DFT results

## ordered In0.5Ga0.5N in P3m1
HSE06@PBE results
theoretical smallest direct gap: 1.333 eV
experiment: In0.5Ga0.5N (alloy, wurtzite, P63mc): band gap = 1.75 eV (film, 295 K, optical absorption)

## Ga3As2Sb(11-20) in P3m1, film thickness 8.3 Å
HSEsol results
ionization potential: 5.26 eV

## BiSbTe3 in P21/m, 2D form, 2-layer
rVV10 results
electron affinity: 4.54 eV

## Mg2SnSiN4 in I-4, Ge atom occupying a Si lattice site, substitution level 1/4
PBE results
lattice constant a: 4.752 Å
lattice constant c: 8.956 Å
mean distance from the doped site to its 4 nearest neighbours: 1.885 Å
change in volume per atom: 1.356 %

## Be3ZnO4 in I-42m, neutral Zn monovacancy, biaxial ε_∥ = +0.5% on (001), 32 atoms/cell
SCAN results
net spin moment of the cell: 2 μB
largest spin moment on one atom: 0.426 μB

## beta-PbF2(111), film thickness 6.8 Å
r2SCAN results
theoretical smallest direct gap: 5.127 eV
experiment: bulk PbF2 (cubic, Fm-3m): band gap = 5.0 eV

## MgPtO2 in R-3m, neutral Pt-on-Mg antisite defect, pure-element reservoirs, 28-atom supercell
PET-OMat-S (machine-learned potential) results
formation energy: 2.78 eV

## MoVS2Te2 in P3m1, neutral vanadium monovacancy, pure-element reservoirs, 24-atom supercell
PBE+D3(BJ) results
formation energy: 2.86 eV

## Fe6AlAsN2(100) in I-42m, film thickness 5.2 Å
r2SCAN results
density of states within about 0.2 eV of the Fermi level: 0.655 states/eV per atom
spin polarisation near the Fermi level: -24.98 %
largest spin moment on one atom: 2.550 μB

## In6N5P in P3m1
PBEsol results
density of states within about 0.4 eV of the Fermi level: 0.069 states/eV per atom

## WSSe in P-6m2, neutral W vacancy (next to 6 S), 24-atom cell
LDA results
remark: doubtful
net spin moment of the cell: 0.239 μB
largest spin moment on one atom: 0.025 μB

## HfTiGe2Si2(100) in C2, film thickness 4.3 Å
PBE results
remark: doubtful: it includes the strain energy of another functional's geometry
surface energy: 1.31 J/m2

## ordered Sn0.5Ge0.5O2(001) in P21/c, film thickness 5.1 Å
PBEsol results
ionization potential: 7.42 eV

## 2H-WS2, Fe atom occupying a W lattice site, substitution level 1/8
MACE-MPA-0 (machine-learned potential) results
remark: doubtful: it includes the strain energy of another functional's geometry
substitution energy: 2.29 eV

## NbMo2 in P-3m1, neutral Nb-on-Mo antisite, 27-atom cell
r2SCAN results
density of states within about 0.4 eV of the Fermi level: 0.545 states/eV per atom

## CuInO2(11-20) in R3m, film thickness 5.1 Å
r2SCAN results
remark: doubtful: it includes the strain energy of another functional's geometry
surface energy: 0.90 J/m2

## layered hexagonal AlN(10-10) in P63/mmc, film thickness 5.7 Å
PBE+D3 results
remark: doubtful: it includes the strain energy of another functional's geometry
surface energy: 2.15 J/m2

## Re2WMoTe8 in Pm
PBEsol results
theoretical band gap: 0.00 eV

## hcp Ru in P63/mmc, (0001) surface, 12.9 Å film
PBE results
mean distance to the nearest neighbour: 2.615 Å
distance between the film's outermost nuclei: 10.60 Å
shortest distance between two atoms: 2.593 Å

## MgCd2Zn3O6, thin film exposing the (10-10) face, approximately 10 Å in thickness, {11-20}-oriented in the parent hexagonal frame, germanium in place of the outermost cadmium
PBE results
mean distance to the nearest neighbour: 1.977 Å
height between the outermost atoms: 8.874 Å
distance from a replaced site to the nearest atom of the rest of the film: 1.906 Å

## GaBP2 in Pmc21
r2SCAN results
hole mass (harmonic mean over directions): 0.318 m_e
shear modulus (Hill average): 92.51 GPa
Young's modulus (Hill average): 220.1 GPa

## L11 PtCu, neutral Pt monovacancy, supercell of 32 atoms, under platinum-rich conditions
PBE results
formation energy: 1.83 eV

## Ge2InSbTe5 in P3m1, neutral Ge monovacancy (site 2 of 2), 36-atom host supercell
r2SCAN+rVV10 results
mean outward shift of the defect site's first shell of neighbours: -0.096 Å
largest shift of a host atom: 0.203 Å

## FeCuIr4Se8 in F-43m, neutral Se vacancy (next to 1 Fe and 3 Ir), 28-atom cell
PBE results
remark: not the ground state
density of states within about 0.4 eV of the Fermi level: 0.500 states/eV per atom
spin polarisation near the Fermi level: -21.22 %
net spin moment of the cell: 7.614 μB
largest spin moment on one atom: 3.014 μB